First-principles data

[DFT-PBE] ScGaAl2O6 (space group Cm): V/N = 11.0 Å^3/atom
[DFT-PBEsol] ZrNbN2 (space group P4/mmm): V/N = 11.1 Å^3/atom
[PET-MAD-S 1.6 (machine-learned potential)] rock-salt lead selenide: V/N = 29.6 Å^3/atom [measured: volume 28.71 Å³/atom (diffraction)]
[DFT-PBEsol] Al₄NbNi₂Ta (space group Cm), P = 2.5 GPa: V/N = 14.2 Å^3/atom
[DFT (LDA)] D019 V3Sn (space group P63/mmc), at 4 GPa: V/N = 14.3 Å^3/atom [measured: V3Sn (P63/mmc) at ambient pressure: volume 15.99 Å³/atom (diffraction)]
[DFT-PBEsol] germanium nitride (Ge₃N₄) (space group I4̄3d): V/N = 11.3 Å^3/atom
[DFT-PBE] AgCuHgI₄ (space group P222), ε_biax = +1.6% in the (100) plane: V/N = 38.1 Å^3/atom
[DFT (LDA)] CdO₃PbZn (space group P4mm): V/N = 14.6 Å^3/atom